BaFe2O3(OH)2·9H2O (space group P-1)
functional: r²SCAN+U+rVV10
V/N: 9 Å³ per atom

MoSi2-type FeAl2 (space group I4/mmm), no spin
functional: DFT (r2SCAN)
V/N: 12 Å³ per atom

HgSiSF6 (space group P-1), ISPIN = 1
functional: DFT (r2SCAN)
V/N: 14 Å³ per atom

HgBeTe2 (space group Pna21)
functional: r²SCAN+rVV10
V/N: 28 Å³ per atom

La2Zr2O7 (space group Fd-3m)
functional: DFT (r2SCAN)
V/N: 14 Å³ per atom
measured: volume = 14.26 Å³/atom (diffraction)

Al2GeS (space group I-42d)
functional: r²SCAN+rVV10
V/N: 22 Å³ per atom

NaCuNi3O8 (space group R-3m), no spin
functional: r²SCAN+U
V/N: 12 Å³ per atom

Mg2Fe13V8O32 (space group C2/m)
functional: DFT (r2SCAN)
V/N: 11 Å³ per atom

PtIn2Te5 (space group R3m)
functional: r²SCAN+rVV10
V/N: 30 Å³ per atom

Y2Ge3N4 (space group P-3m1)
functional: DFT (r2SCAN)
V/N: 14 Å³ per atom

Ag4ZnS3 (space group P21)
functional: r²SCAN+rVV10
V/N: 19 Å³ per atom

GaSe (space group Pbca)
functional: vdW-DF-cx
V/N: 23 Å³ per atom
measured: GaSe (P63/mmc): volume = 24.13 Å³/atom (diffraction)